Calculated properties

- MnZrPO (P4/nmm): r2SCAN+rVV10 calculated band gap 0.00 eV
- MoCoCl₅ (Cmme): r2SCAN+U+rVV10 formation energy -1.12 eV per atom
- CeFe2Si2 (I4/mmm): r²SCAN bulk modulus 116 GPa
- HgBaGeS₄ (Ama2): GGA-PBE formation energy -0.89 eV per atom
- FeMn₂MoAs₂ (P4̄m2): r²SCAN density 7.47 g/cm³, cohesive energy 3.99 eV/atom, states at Fermi level 0.42 per eV per atom
- Ti₅As₆ (P3̄m1): a learned potential, on a structure that the potential relaxed and DFT didn't volume by a learned potential, on a structure that it relaxed and DFT didn't 18.26 Å³ per atom, formation energy by a learned potential, on a structure that it relaxed and DFT didn't -0.787 eV per atom, energy above rivals by a learned potential, on a structure that it relaxed and DFT didn't 114 meV per atom
- cesium heptafluorotungstate(VI) (R3m): GGA-PBE density 2.37 g/cm³, energy above competing phases 36 meV/atom, cohesive energy 4.68 eV/atom
- Ir₄PrB₄ (P4₂/n): GGA-PBE bulk modulus 233 GPa
- zinc telluride: HSEsol volume 28.0 Å³ per atom; vs lab value: volume 28.22 Å³/atom (diffraction)
- Pb₃Cs₂S₄ (Ibam): r2SCAN+rVV10 magnetic moment 0.00 μB per atom
- NaNi2AlO6 (P312): r2SCAN+rVV10 formation energy -1.76 eV per atom
- RbBiF6 (R-3): HSE06 calculated least direct gap 5.40 eV
- PdGa (P213): GGA-PBE shear modulus 50.9 GPa, Young's modulus 135 GPa
- OsRb₂O₂Cl₄ (I4/mmm): DD-r2SCANH with spin-orbit coupling calculated band gap 4.96 eV
- RhCaSr₂O₆ (P2₁/c): r²SCAN volume 13.7 Å³ per atom
- Sn₂InK (P2₁2₁2₁): mBJ calculated excess of the least direct gap over the band gap in mBJ 0.13 eV
- Al₂TeS₂ (I4₁md): r2SCAN+rVV10 formation energy -1.02 eV per atom
- GaLiCs₂F₆ (P3̄m1): HSE06 calculated least direct gap 8.81 eV
- Al₉Cu₂Mn₆Ce₂ (R3̄m): the learned potential PET-OMATPES, at its own relaxed structure and not DFT's volume in a learned potential, at its own relaxed structure 16.65 Å³ per atom, formation energy in a learned potential, at its own relaxed structures -0.314 eV per atom, energy above rivals in a learned potential, at its own relaxed structures 102 meV per atom
- potassium perrhenate (I4₁/amd): DD-r2SCANH with spin-orbit coupling calculated band gap 8.22 eV
- lithium beryllium silicate (C222₁): AFQMC on cohesion (against r2SCAN) correction by AFQMC to the cohesive energy 0.00 eV per atom
- VFeO₃ (R3̄): PBEsol+U (remark: without LO-TO splitting) highest zone-center phonon 620 cm⁻¹
- Hg₂MoP₂S₂ (P3̄m1): r2SCAN+rVV10 formation energy -0.40 eV per atom
- CsAlGe3O8 (P-1): r2SCAN+rVV10 density 5.32 g/cm³, energy above competing phases 13 meV/atom, cohesive energy 5.26 eV/atom